Formula	Space group	Case	Method	Remark	Result	expt.
CaO2	C2/c	+2% uniaxial strain parallel to [010]	PBEsol	-	cell volume per atom 12 A^3/atom	-
Ag2KCs3As2	Pm	-	HSE06	-	compression modulus 17 GPa	-
chalcopyrite SnZnP2	I-42d	+1.5% uniaxial strain parallel to [110]	PBEsol	without LO-TO splitting	highest optical phonon frequency at Γ 347 1/cm	-
Mg2SrAs2O8	R-3	-	PBEsol+D3(BJ)	-	reciprocal of the direction-averaged inverse hole effective mass 2.671 mₑ	-
PtNiMo2Ti8	I4/mmm	-	MACE-MPA-0 (machine-learned potential)	-	highest Γ-point phonon frequency of the simulation cell 263.3 1/cm	-
Ag2MgSc3	P4/mmm	-	MS0	-	formation energy per atom -0.3 eV/atom	-
Mg5Y	Cmmm	+3.6% shear strain between [001] and [100]	HSE12s	-	calculated band gap 0.0 eV	-
La2IrAg	R3m	-	r2SCAN+rVV10	-	cell volume per atom 28 A^3/atom	-
Cu2In4SbAsTe4	C222	-	PBEsol	without LO-TO splitting	highest optical phonon frequency at Γ 205 1/cm	-
Au5Rh3Ti4	C2/m	-	HISS	-	calculated band gap 0.0 eV	-
AgBaBr6	R-3m	-	PBEsol	-	formation energy per atom -1.0 eV/atom	-
BeSnPAs	Cc	-	LAK	-	average electron effective mass 0.34 mₑ	-
L12 Pt3Ag	Pm-3m	+0.8% uniaxial strain along [001]	WC	-	average Fermi velocity 4.207 10⁵ m/s	-
L12 TiAl3	Pm-3m	+1% uniaxial strain along [110]	PET-OMAD-S (machine-learned potential)	-	softest optical mode frequency at q = 0 (negative if unstable) 246.4 1/cm	-
NaS	C2/m	-	vdW-DF-cx	-	cell volume per atom 21 A^3/atom	NaS (R-3m): volume 26.23 Å³/atom (diffraction)
RbCu3OSe	P3m1	-	HSE06	-	crystal density 4.128 g/cm3; mean nearest-neighbour distance 2.197 angstrom; lattice parameter a 5.370 angstrom; length of lattice vector c 5.979 angstrom; mean bond length between the O site and its 3 nearest neighbours 1.866 angstrom	-
3C-SiC	-	(111) in-plane biaxial strain of +4.5%, no out-of-plane cell relaxation	PET-OMat-S (machine-learned potential)	-	E_strain 66.86 meV per atom; half-trace of the in-plane stress tensor (compression negative) 20.51 GPa	-
M-fergusonite NbLuO4	-	-	r2SCAN	without LO-TO splitting	highest optical phonon frequency at Γ 812 1/cm	-
ZnMgO2	Cmmm	+1% (001) biaxial strain	PET-MAD-S 1.6 (machine-learned potential)	-	cell volume per atom 12 A^3/atom	-
SnGa2Ni2	P-3m1	-	SCAN+rVV10	-	cell volume per atom 15 A^3/atom	-
AuCsF6	R-3m	-	optPBE-vdW	without LO-TO splitting	highest optical phonon frequency at Γ 588 1/cm	AuCsF6 (R-3): highest zone-centre phonon 640 cm⁻¹ (powder, infrared absorption)
CsCl-type FeSi	-	at p = 6 GPa	PET-OMAD-S (machine-learned potential)	-	compression modulus 269 GPa	FeSi (Pm-3m): bulk modulus 225 GPa (powder, experimental equation of state to 67 GPa)
Zr2Ta2GeSi	P4mm	-	PET-MAD-S 1.6 (machine-learned potential)	-	elastic stiffness c44 43.79 GPa; Hill-averaged Poisson ratio 0.365	-
NbO	R-3m	-	r2SCAN	-	cell volume per atom 11 A^3/atom	NbO (Pm-3m): volume 12.44 Å³/atom (diffraction)
InGa2PAs2	I-4m2	-	r2SCANh	-	cell volume per atom 24 A^3/atom	-
TaZr2Si6	C222	-	r2SCAN+rVV10	-	electronic density of states near the Fermi level (within about 0.2 eV) 0.261 states/eV per atom	-
PtCu2Al	F-43m	-	rSCAN	doubtful: it includes the strain energy of another functional's geometry	formation energy per atom -0.5 eV/atom	-
Na2Se	Fdd2	-	PBEsol	-	cell volume per atom 25 A^3/atom	Na2Se (Fm-3m): volume 26.31 Å³/atom (diffraction)
NiPt4Co	P4/mmm	+2.25% uniaxial strain parallel to [100]	MACE-MPA-0 (machine-learned potential)	-	E_strain 5.081 meV per atom; stress along the uniaxial loading direction (positive for tension) 4.710 GPa	-
Mo2S2SeTe	P3m1	-	optB88-vdW	-	electronic density of states near the Fermi level (within about 0.2 eV) 0.392 states/eV per atom	-
Ga2O3	R3m	-	PBEsol	-	formation energy per atom -1.9 eV/atom	Ga2O3 (C2/m): formation enthalpy -256 kcal/mol
Al2Ga2InN5	Imm2	-	r2SCAN	-	cell volume per atom 12 A^3/atom	-